Calculated properties

Compound  Space group  Case  Theory  Remark  Result  experimental value
BaCaSnBiO6  F-43m  at 3 GPa  GGA-PBEsol  -  DOS near E_F (about ±0.2 eV) 0.106 states/eV per atom  -
KTi2PbO6  C2/c  -  r²SCAN  -  formation energy -2.55 eV per atom  -
NaLiMoO4  I-4  -  PET-OMat-S (machine-learned potential)  -  isotropic shear modulus μ (Hill approximation) 9.65 GPa; modulus of elasticity (Hill average) 26.07 GPa; C11 39.67 GPa; C12 21.30 GPa; C13 25.99 GPa; C33 37.42 GPa  -
RhSeSO8  Cm  -  rev-vdW-DF2  -  cell volume per atom 13.7 Å^3/atom  -
FeBi6O12  R-3  -  r²SCAN  -  ρ 9.069 g cm⁻³; mean distance to the closest neighbouring atom 2.086 Å; unit-cell edge length a 10.11 Å; length of lattice vector c 9.320 Å; avg. NN distance at the Fe site (6 neighbors) 1.902 Å  -
Ta2Sn3S6Se4  P3m1  -  MACE-MPA-0 (machine-learned potential)  doubtful: it includes the strain energy of another functional's geometry  formation energy -0.54 eV per atom  -
SrPdSn3  I4mm  -  LDA  -  cell volume per atom 24.9 Å^3/atom  volume 25.77 Å³/atom (diffraction)
Mn2C  Pnnm  +0.8% uniaxial strain along [010]  MACE-MPA-0 (machine-learned potential)  -  cell volume per atom 9.4 Å^3/atom  -
ferroelectric LiNbO3  -  +4.5% shear strain between [0001] and [11-20]  DD-r²SCANH  -  computed E_gap 5.58 eV  unstrained LiNbO3 (R3c): optical gap 3.8 eV (optical absorption)
HfScRu  Pmmm  +1.5% uniaxial strain along [010]  r²SCAN  -  cell volume per atom 18.8 Å^3/atom  -
Lu3Zn4Si2  P-62m  -  PET-OMAD-S (machine-learned potential)  without LO-TO splitting  highest-frequency Γ mode without LO–TO splitting 293 cm⁻¹  -
Mg2CrN3  C2/c  -  r²SCAN  -  Θ_D (elastic) 690.9 K  -
BaV2SnO6  P4/mmm  -  PBEsol+DMFT  -  largest paramagnetic-state d-shell local moment at long times 0.447 μB; max. instantaneous d moment 1.594 μB; mass enhancement m*/m 1.673  -
Pt5Al  P4/mmm  -  BEEF-vdW  doubtful: it includes the strain energy of another functional's geometry  formation energy -0.36 eV per atom  -
SmCoSn  P4/nmm  -  PET-OMat-S (machine-learned potential)  without LO-TO splitting  highest-frequency Γ mode without LO–TO splitting 192 cm⁻¹  -
SrNb2O6  P-31m  -2.4% biaxial strain in the (0001) plane  HSE06  -  computed minimum direct band gap 5.467 eV; mean in-plane normal stress in the tension-positive convention -8.183 GPa  unstrained SrNb2O6 (P21/c): band gap 4.18 eV (powder, UV-vis diffuse reflectance absorption edge)